First-principles data

## trigonal F₆K₂Pt (P3̄m1)
r2SCAN results
cell volume per atom: 14.7 Å3/atom
expt.: volume = 14.81 Å³/atom (diffraction)

## CoFe2V3O8 (R-3m)
r2SCAN results
cell volume per atom: 10.4 Å3/atom

## triclinic Ba₂F₇Y (P1̄)
r2SCAN results
cell volume per atom: 16.7 Å3/atom

## tetragonal Cr₄N₇Ti₄ (P4/mmm)
r2SCAN results
cell volume per atom: 9.7 Å3/atom

## orthorhombic FePd (Cmmm)
r2SCAN results
cell volume per atom: 13.7 Å3/atom

## tetragonal Fe₇Pd₃Rh₂ (P4̄m2)
r2SCAN results
cell volume per atom: 13.2 Å3/atom

## tetragonal GdRuSi (P4/nmm)
r2SCAN results
cell volume per atom: 19.6 Å3/atom
expt.: volume = 19.11 Å³/atom (diffraction)

## trigonal BaMg₂N₂ (P3̄m1), ISPIN = 1
r2SCAN results
cell volume per atom: 15.7 Å3/atom

## tetragonal As₂Gd₂Sc (P4/mbm)
PBE results
cell volume per atom: 23.4 Å3/atom

## hexagonal Fe₅V₂ (P6/mmm)
PBE results
cell volume per atom: 11.6 Å3/atom

## rhombohedral Cd₂LuO₆Ta (R3)
r2SCANh results
cell volume per atom: 12.8 Å3/atom

## monoclinic NiO₆PbSi₂ (C2/c)
r2SCAN+U results
cell volume per atom: 11.7 Å3/atom